Within EAM (force field), Pt3Pd5 (R-3m, #166) is found to have an atomic volume of 14.7 Å³/atom.
Within PBEsol, CsTlSiCl5Br (Imm2, #44) is found to have an atomic volume of 27.5 Å³/atom.
ordered Ta0.5Nb1.5CSb (P3m1, #156) was studied in r²SCAN+SOC, where its atomic volume equals 15.9 Å³/atom.
Within PBEsol+D3, B2PAs (I-42d, #122) (-3% uniaxial strain along [110]) is found to have an atomic volume of 12.1 Å³/atom.
Within HSE06, La2ScSi2 (Immm, #71) is found to have an atomic volume of 25.6 Å³/atom.
Within r2SCAN, YFe2Ga2C (P4/mmm) is found to have an atomic volume of 13.4 Å³/atom.
W2P (I4/mcm, #140) was studied in HSE12s, where its atomic volume equals 13.9 Å³/atom.
NbW4RuC6 (P-6m2, #187) was studied in PET-OMat-S (machine-learned potential), where its atomic volume equals 10.6 Å³/atom.
Ga2AlNAs2 (Cm, #8) was studied in PBEsol, where its atomic volume equals 18.8 Å³/atom.
Within AM05, SrNb2O6 (C2/m, #12) is found to have an atomic volume of 14.7 Å³/atom. When SrNb2O6 (P21/c) is measured, the volume is 13.18 Å³/atom (diffraction).
ZrTi2ZnIn2 (I4/mmm, #139) was studied in PBEsol, where its atomic volume equals 18.2 Å³/atom.
YHfNO2 (I212121, #24) was studied in r2SCAN, where its atomic volume equals 13.1 Å³/atom.
Within r2SCAN, ordered Cs0.5Rb0.5Br (R-3m, #166) (at 3 GPa) is found to have an atomic volume of 38.6 Å³/atom.
Within PBEsol, HfW2SiC4 (P3m1, #156) is found to have an atomic volume of 12.9 Å³/atom.
Sn2Ge3Si3 (Amm2) was studied in HSE06, where its atomic volume equals 24.6 Å³/atom.
Within HSE06, ordered Cd0.5Hg0.25Zn0.25Se (Cm, #8) is found to have an atomic volume of 27.5 Å³/atom.